DFT results

silicon(IV) oxide in Pnma, no. 62 was studied in HSE06, where its calculated electronic band gap equals 8.13 eV. In experiments on SiO2 (phase not stated), the band gap is 9.0 eV (indirect). Within HISS, Ti₂CAs in P6₃/mmc, no. 194 is found to have a calculated electronic band gap of 0.00 eV. Within RS-DDH, CN in Pnnm, no. 58 (+2.4% (010) biaxial strain) (remark: doubtful: the k-points may have missed a band edge, or a crossing of bands) is found to have a calculated electronic band gap of 5.37 eV. Within TASK, CuRhO₂ in P6₃/mmc, no. 194 is found to have a calculated electronic band gap of 1.05 eV. Measurements on CuRhO2 (3-layer polytype, R-3m) find a band gap of 1.9 eV (powder, absorption edge in diffuse reflectance). Mg₂CdZn₃Te₆ in P3m1, no. 156 (+1.6% (0001) biaxial strain) was studied in HSE06, where its calculated electronic band gap equals 2.01 eV. lithium tetraselenophosphate in I4̄2m, no. 121 was studied in HSE06, where its calculated electronic band gap equals 2.98 eV. RbClF₆ in R3̄m, no. 166 was studied in r2SCAN0, where its calculated electronic band gap equals 5.39 eV. NbIrNiAl in F-43m was studied in PBEsol, where its calculated electronic band gap equals 0.00 eV.